| Formula | Symmetry | Case | Theory | Result | expt. |
|---|---|---|---|---|---|
| Ta-W compound TaW | Cmme, No. 67 | - | r2SCAN meta-GGA | lattice constant a 3.227 angstrom; unit-cell edge length b 4.621 angstrom; lattice constant c 9.069 angstrom; density 17.92 g/cc; average nearest-neighbor distance ⟨dNN⟩ 2.741 angstrom; d_min(Ta–first shell) 2.781 angstrom | - |
| Mg2AsCl | R3m, No. 160 | - | DFT (PBE) | lattice constant a 4.385 angstrom; lattice constant c 19.79 angstrom; density 2.403 g/cc; average nearest-neighbor distance ⟨dNN⟩ 2.550 angstrom | - |
| GdAgGe (gadolinium silver germanide) | P-62m, No. 189 | - | DFT (PBEsol) | lattice constant a 7.083 angstrom; lattice constant c 4.212 angstrom; density 9.194 g/cc; average nearest-neighbor distance ⟨dNN⟩ 2.797 angstrom; d_min(Ag–first shell) 2.711 angstrom; maximum distance from Ag to its first-shell neighbors 3.327 angstrom | a = 7.154, c = 4.237 Å (single crystal, single-crystal X-ray diffraction) |
| CoNi5O6 (cobalt nickel oxide) | P-3m1, No. 164 | -1.2% biaxial strain in the (0001) plane | DFT (PBEsol) | lattice constant a 2.868 angstrom; lattice constant c 14.69 angstrom; density 7.114 g/cc; average nearest-neighbor distance ⟨dNN⟩ 2.056 angstrom; d_min(Co–first shell) 2.090 angstrom; maximum distance from Co to its first-shell neighbors 2.090 angstrom | - |
| TiZr2TaSe8 (titanium zirconium tantalum selenide) | C2/m, No. 12 | -1.5% biaxial strain in the (100) plane | PBE+D3(BJ) | lattice constant a 24.96 angstrom; unit-cell edge length b 3.543 angstrom; lattice constant c 6.139 angstrom; density 6.583 g/cc; average nearest-neighbor distance ⟨dNN⟩ 2.615 angstrom; d_min(Se–first shell) 2.569 angstrom | - |
| KLaSn2O6 | P4/mmm | +2.4% biaxial strain in the (001) plane | r2SCAN meta-GGA | lattice constant a 4.152 angstrom; lattice constant c 8.058 angstrom; density 6.113 g/cc; average nearest-neighbor distance ⟨dNN⟩ 2.205 angstrom; d_min(Sn–first shell) 1.994 angstrom; maximum distance from Sn to its first-shell neighbors 2.094 angstrom | - |
| Co6MnO8 (cobalt manganese oxide) | R-3m, No. 166 | - | PBE+U | lattice constant a 6.033 angstrom; lattice constant c 14.73 angstrom | - |
| ordered KTa0.5Nb0.5S3 | P4/m, No. 83 | at 6 GPa | DFT (PBE) | lattice constant a 6.577 angstrom; lattice constant c 4.860 angstrom; density 4.300 g/cc; average nearest-neighbor distance ⟨dNN⟩ 2.520 angstrom | - |
| Ta2O5 | Cmmm | -3.6% biaxial strain in the (001) plane | DFT (PBEsol) | lattice constant a 3.707 angstrom; unit-cell edge length b 12.55 angstrom; lattice constant c 3.881 angstrom; density 8.129 g/cc; average nearest-neighbor distance ⟨dNN⟩ 1.890 angstrom; d_min(Ta–first shell) 1.839 angstrom | unstrained Ta2O5 (rhombic): density = 8.2 g/cm³ |
| CuF2 (copper fluoride) | Pbca, No. 61 | +0.5% uniaxial strain along [100] | r²SCAN+D3(BJ) | lattice constant a 4.688 angstrom; unit-cell edge length b 5.048 angstrom; lattice constant c 5.470 angstrom; density 5.211 g/cc; average nearest-neighbor distance ⟨dNN⟩ 1.901 angstrom; d_min(F–first shell) 1.901 angstrom | unstrained CuF2 (P21/c): density = 4.85 g/cm³ |
| SnCdSe2 (tin cadmium selenide) | P4/mmm, No. 123 | - | r2SCAN meta-GGA | lattice constant a 4.137 angstrom; lattice constant c 5.839 angstrom; density 6.464 g/cc; average nearest-neighbor distance ⟨dNN⟩ 2.920 angstrom; d_min(Se–first shell) 2.920 angstrom; maximum distance from Se to its first-shell neighbors 2.925 angstrom | - |
| ordered Al0.5Ga1.5NSb | Cm, No. 8 | - | DFT (PBEsol) | lattice constant a 11.77 angstrom; unit-cell edge length b 3.090 angstrom; lattice constant c 9.016 angstrom; density 5.864 g/cc; average nearest-neighbor distance ⟨dNN⟩ 2.140 angstrom; β (conventional cell) 118.7 degrees | - |